Calculated properties

r2SCAN+SOC gives ZrTaSi2 (space group Pmm2, No. 25) (at 2.5 GPa) a D(E) averaged from about 0.4 eV below to about 0.4 eV above E_F of 0.433 states/eV per atom.
DFT-PBEsol predicts that ordered V5Sn1.5Si1.5 (space group P-62m, No. 189) (on the lattice of V10Ge3Si3) has a D(E) averaged from about 0.4 eV below to about 0.4 eV above E_F of 0.799 states/eV per atom.
DFT-PBE predicts that InB2As3 (space group Cmc21, No. 36) (at 16 GPa) has a D(E) averaged from about 0.4 eV below to about 0.4 eV above E_F of 0.209 states/eV per atom.
TPSS gives ordered Ta0.5Nb0.5N (space group C2, No. 5) a D(E) averaged from about 0.4 eV below to about 0.4 eV above E_F of 0.083 states/eV per atom.
DFT (r2SCAN) predicts that GeBiGa3Te7 (space group P3m1, No. 156) (+0.75% biaxial strain in the (0001) plane) (remark: doubtful: the average over energy may be far from the value at the Fermi level itself, and can even change the other way) has a D(E) averaged from about 0.4 eV below to about 0.4 eV above E_F of 0.289 states/eV per atom.
DFT (r2SCAN) predicts that TiV2NbO8 (space group Immm) has a D(E) averaged from about 0.4 eV below to about 0.4 eV above E_F of 0.334 states/eV per atom, a spin polarisation in the vicinity of the Fermi level of 96.91 % and a largest single-site spin moment (m_max) of 1.395 μ_B.
optB88-vdW gives WMo2ReS8 (space group Pmm2) a D(E) averaged from about 0.4 eV below to about 0.4 eV above E_F of 0.246 states/eV per atom.
DFT-PBEsol gives AuCuSn2 (space group P3m1, No. 156) a D(E) averaged from about 0.4 eV below to about 0.4 eV above E_F of 0.329 states/eV per atom.
DFT-PBEsol gives Ag2CuSn (space group Pm, No. 6) (+1.6% uniaxial strain along [010], other dimensions held) a D(E) averaged from about 0.4 eV below to about 0.4 eV above E_F of 0.265 states/eV per atom.
SCAN gives ordered WGe0.5Si1.5 (space group Imma, No. 74) (at 6 GPa) a D(E) averaged from about 0.4 eV below to about 0.4 eV above E_F of 0.126 states/eV per atom.
DFT-PBEsol gives TiTaO4 (space group Cmc21, No. 36) (at 5 GPa) a D(E) averaged from about 0.4 eV below to about 0.4 eV above E_F of 0.394 states/eV per atom, a spin polarisation in the vicinity of the Fermi level of 60.34 % and a largest single-site spin moment (m_max) of 0.810 μ_B.
DFT-PBEsol predicts that L10 FePd (spins alternating (001) planes) has a D(E) averaged from about 0.4 eV below to about 0.4 eV above E_F of 1.026 states/eV per atom, a largest single-site spin moment (m_max) of 2.897 μ_B and a ΔE relative to the FM-initialized calculation of 74.07 meV per Fe atom. When FePd (P4/mmm) is measured, the ordered moment is 3.01 μB (for Fe, extrapolated from room temperature to 0 K, by neutron diffraction).
DFT-PBEsol predicts that NbWO4 (space group Pmn21, No. 31) has a D(E) averaged from about 0.4 eV below to about 0.4 eV above E_F of 0.426 states/eV per atom.
r2SCAN+D3(BJ) gives ordered NbW0.5Mo0.5S4 (space group Pmm2, No. 25) (+1% biaxial strain in the (010) plane) a D(E) averaged from about 0.4 eV below to about 0.4 eV above E_F of 0.392 states/eV per atom, an E_strain of 3.277 meV atom⁻¹ and an average of the two in-plane principal stresses (tension taken as positive) of 2.675 GPa.
GFN1-xTB (tight binding) predicts that MoW2S9 (space group Cmmm, No. 65) (at 1 GPa) has a D(E) averaged from about 0.4 eV below to about 0.4 eV above E_F of 0.313 states/eV per atom.
PBE+D3(BJ) gives AlB2P3 (space group P-6m2, No. 187) a D(E) averaged from about 0.4 eV below to about 0.4 eV above E_F of 0.241 states/eV per atom.